First-principles data

## monoclinic Mn5O8 (C2/m)
PBEsol+DMFT at 600 K, paramagnetic results
largest instantaneous local moment along one axis by DMFT: 4.83 μB
paramagnet's largest lasting local moment along one axis by DMFT: 4.81 μB

## olivine-type Mn2SiS4 (Pnma)
r²SCAN+DMFT at 600 K, paramagnetic results
largest instantaneous local moment along one axis by DMFT: 4.80 μB
paramagnet's largest lasting local moment along one axis by DMFT: 4.78 μB
gap of the paramagnet by DMFT: 2.59 eV

## BaAg2MnV2O8 (P-3)
PBEsol+DMFT at 600 K, paramagnetic results
largest instantaneous local moment along one axis by DMFT: 4.78 μB
paramagnet's largest lasting local moment along one axis by DMFT: 4.76 μB
gap of the paramagnet by DMFT: 2.32 eV

## orthorhombic LiMo2O4 (Imma)
PBEsol+DMFT at 600 K, paramagnetic results
largest instantaneous local moment along one axis by DMFT: 2.21 μB
paramagnet's largest lasting local moment along one axis by DMFT: 1.69 μB
gap of the paramagnet by DMFT: 0.0 eV

## pyrophanite (manganese titanate)
PBEsol+DMFT at 600 K, paramagnetic results
largest instantaneous local moment along one axis by DMFT: 4.84 μB
paramagnet's largest lasting local moment along one axis by DMFT: 4.82 μB

## monoclinic iron(II) oxide (C2/c)
PBEsol+DMFT at 600 K, paramagnetic results
largest instantaneous local moment along one axis by DMFT: 3.87 μB
paramagnet's largest lasting local moment along one axis by DMFT: 3.85 μB
gap of the paramagnet by DMFT: 2.41 eV

## cubic cobalt rhodite (Fd-3m)
r²SCAN+DMFT at 600 K, paramagnetic results
largest instantaneous local moment along one axis by DMFT: 2.87 μB
paramagnet's largest lasting local moment along one axis by DMFT: 2.84 μB

## ZnRuO4 (P2/c)
r²SCAN+DMFT at 600 K, paramagnetic results
largest instantaneous local moment along one axis by DMFT: 1.80 μB
paramagnet's largest lasting local moment along one axis by DMFT: 0.72 μB
gap of the paramagnet by DMFT: 0.0 eV

## cubic MnV2O4
PBEsol+DMFT at 600 K, paramagnetic results
largest instantaneous local moment along one axis by DMFT: 4.82 μB
paramagnet's largest lasting local moment along one axis by DMFT: 4.80 μB
paramagnet's gap by DMFT: 0.8 eV

## ZnNi9O10 (P-1)
r²SCAN+DMFT at 600 K, paramagnetic results
largest instantaneous local moment along one axis by DMFT: 1.91 μB
paramagnet's largest lasting local moment along one axis by DMFT: 1.90 μB
gap of the paramagnet by DMFT: 4.59 eV

## rhombohedral KCrF6 (R-3)
PBEsol+DMFT at 600 K, paramagnetic results
largest instantaneous local moment along one axis by DMFT: 1.65 μB
paramagnet's largest lasting local moment along one axis by DMFT: 0.98 μB
gap of the paramagnet by DMFT: 0.0 eV

## monoclinic Fe7Si4O16 (P21/c)
PBEsol+DMFT at 600 K, paramagnetic results
largest instantaneous local moment along one axis by DMFT: 4.80 μB
paramagnet's largest lasting local moment along one axis by DMFT: 4.78 μB

## monoclinic potassium tetrafluoroargentate(II)
r²SCAN+DMFT at 600 K, paramagnetic results
largest instantaneous local moment along one axis by DMFT: 0.95 μB
paramagnet's largest lasting local moment along one axis by DMFT: 0.88 μB
gap of the paramagnet by DMFT: 4.3 eV

## monoclinic Na2CrF4 (P21/c)
r²SCAN+DMFT at 600 K, paramagnetic results
largest instantaneous local moment along one axis by DMFT: 3.94 μB
paramagnet's largest lasting local moment along one axis by DMFT: 3.92 μB
gap of the paramagnet by DMFT: 3.88 eV

## hexagonal cesium nickel fluoride
r²SCAN+DMFT at 600 K, paramagnetic results
largest instantaneous local moment along one axis by DMFT: 1.95 μB
paramagnet's largest lasting local moment along one axis by DMFT: 1.93 μB
gap of the paramagnet by DMFT: 8.07 eV

## Ba3Mn2RuO9 (R3m)
PBEsol+DMFT at 600 K, paramagnetic results
largest instantaneous local moment along one axis by DMFT: 3.10 μB
paramagnet's largest lasting local moment along one axis by DMFT: 2.88 μB
gap of the paramagnet by DMFT: 0.29 eV

## Mg4VO5 (I4/m)
PBEsol+DMFT at 600 K, paramagnetic results
largest instantaneous local moment along one axis by DMFT: 2.99 μB
paramagnet's largest lasting local moment along one axis by DMFT: 2.92 μB
gap of the paramagnet by DMFT: 3.52 eV

## Ruddlesden-Popper Ca4Ti3O10
r²SCAN+DMFT at 600 K, paramagnetic results
largest instantaneous local moment along one axis by DMFT: 1.14 μB
paramagnet's largest lasting local moment along one axis by DMFT: 0.03 μB

## Ba3FeO5 (Pnma)
PBEsol+DMFT at 600 K, paramagnetic results
largest instantaneous local moment along one axis by DMFT: 3.83 μB
paramagnet's largest lasting local moment along one axis by DMFT: 3.70 μB
gap of the paramagnet by DMFT: 0.62 eV

## rhombohedral MgVO2 (R-3m)
r²SCAN+DMFT at 600 K, paramagnetic results
largest instantaneous local moment along one axis by DMFT: 2.96 μB
paramagnet's largest lasting local moment along one axis by DMFT: 2.89 μB
gap of the paramagnet by DMFT: 3.4 eV

## columbite-type zinc metavanadate
PBEsol+DMFT at 600 K, paramagnetic results
largest instantaneous local moment along one axis by DMFT: 1.46 μB
paramagnet's largest lasting local moment along one axis by DMFT: 0.00 μB
gap of the paramagnet by DMFT: 2.46 eV
observed: ZnV2O6 (C2/m): band gap = 2.09 eV (powder, diffuse reflectance)

## orthorhombic MnVO4 (Imma)
PBEsol+DMFT at 600 K, paramagnetic results
largest instantaneous local moment along one axis by DMFT: 3.94 μB
paramagnet's largest lasting local moment along one axis by DMFT: 3.85 μB
gap of the paramagnet by DMFT: 1.24 eV

## double perovskite LiLa2MoO6
PBEsol+DMFT at 600 K, paramagnetic results
largest instantaneous local moment along one axis by DMFT: 1.62 μB
paramagnet's largest lasting local moment along one axis by DMFT: 0.84 μB
gap of the paramagnet by DMFT: 0.0 eV

## Mg3NiO4 (Pm-3m)
r²SCAN+DMFT at 600 K, paramagnetic results
largest instantaneous local moment along one axis by DMFT: 1.90 μB
paramagnet's largest lasting local moment along one axis by DMFT: 1.87 μB
gap of the paramagnet by DMFT: 5.39 eV

## Zr3Ni4Sb4 (I-42m)
r²SCAN+DMFT at 600 K with a fixed double counting, paramagnetic results
largest instantaneous local moment along one axis by DMFT: 0.97 μB
paramagnet's largest lasting local moment along one axis by DMFT: 0.03 μB

## monoclinic sodium tetrafluoroferrate (P21/c)
PBEsol+DMFT at 600 K, paramagnetic results
largest instantaneous local moment along one axis by DMFT: 4.83 μB
paramagnet's largest lasting local moment along one axis by DMFT: 4.81 μB
gap of the paramagnet by DMFT: 5.9 eV

## orthorhombic cesium ruthenate (Pnma)
PBEsol+DMFT at 600 K, paramagnetic results
largest instantaneous local moment along one axis by DMFT: 1.95 μB
paramagnet's largest lasting local moment along one axis by DMFT: 1.27 μB
gap of the paramagnet by DMFT: 0.0 eV

## triclinic BiMnVO5 (P-1)
PBEsol+DMFT at 600 K, paramagnetic results
largest instantaneous local moment along one axis by DMFT: 4.83 μB
paramagnet's largest lasting local moment along one axis by DMFT: 4.81 μB
gap of the paramagnet by DMFT: 2.66 eV
observed: band gap = 1.8 eV (powder, diffuse reflectance)

## triclinic Cu5O2(AsO4)2 (P-1)
PBEsol+DMFT at 600 K, paramagnetic results
largest instantaneous local moment along one axis by DMFT: 0.95 μB
paramagnet's largest lasting local moment along one axis by DMFT: 0.90 μB

## rhombohedral SrNi4O8 (R-3m)
r²SCAN+DMFT at 600 K, paramagnetic results
largest instantaneous local moment along one axis by DMFT: 1.84 μB
paramagnet's largest lasting local moment along one axis by DMFT: 1.78 μB

## monoclinic chromium tetrafluoride (C2/c)
r²SCAN+DMFT at 600 K, paramagnetic results
largest instantaneous local moment along one axis by DMFT: 2.21 μB
paramagnet's largest lasting local moment along one axis by DMFT: 1.97 μB

## monoclinic ZrVO4 (P2/c)
PBEsol+DMFT at 600 K, paramagnetic results
largest instantaneous local moment along one axis by DMFT: 1.54 μB
paramagnet's largest lasting local moment along one axis by DMFT: 0.99 μB
gap of the paramagnet by DMFT: 0.56 eV